{"formula": "F4 In2 Sr1", "sg": "I4/mmm, No. 139", "xc": "r2SCAN+rVV10", "theoretical smallest direct gap [eV]": 2.553}
{"formula": "ilmenite-type MgGeO3", "sg": "R-3", "case": "-1% uniaxial strain along [0001]", "measured": "unstrained MgGeO3 (Pbca): optical gap = 5.68 eV (polycrystal, 295 K, diffuse reflectance)", "xc": "WC", "theoretical smallest direct gap [eV]": 3.571}
{"formula": "As2 Mg1 Si1", "sg": "Cm, No. 8", "measured": "As2 Mg1 Si1 (I-42d): optical gap = 1.83 eV (at an unstated temperature)", "xc": "TPSS", "theoretical smallest direct gap [eV]": 0.224}
{"formula": "Hf2GeN4", "sg": "P-3m1", "xc": "HISS", "theoretical smallest direct gap [eV]": 1.669}
{"formula": "I4 In2 Sr1", "sg": "C2/m, No. 12", "case": "under 1 GPa pressure", "xc": "LDA", "theoretical smallest direct gap [eV]": 2.226}
{"formula": "Bi2 O2 Se1", "sg": "I4/mmm, No. 139", "case": "+1.5% [001] uniaxial strain", "xc": "DD-RSH-CAM", "theoretical smallest direct gap [eV]": 2.157}
{"formula": "Hf2 Pt1 S8 Sn1", "sg": "P3m1, No. 156", "xc": "optB88-vdW", "theoretical smallest direct gap [eV]": 1.416}
{"formula": "SrTe", "sg": "P63/mmc", "case": "-2.4% uniaxial strain along [11-20]", "measured": "unstrained SrTe (Fm-3m): smallest direct gap = 3.6 eV (optical spectroscopy)", "xc": "LDA", "theoretical smallest direct gap [eV]": 1.834}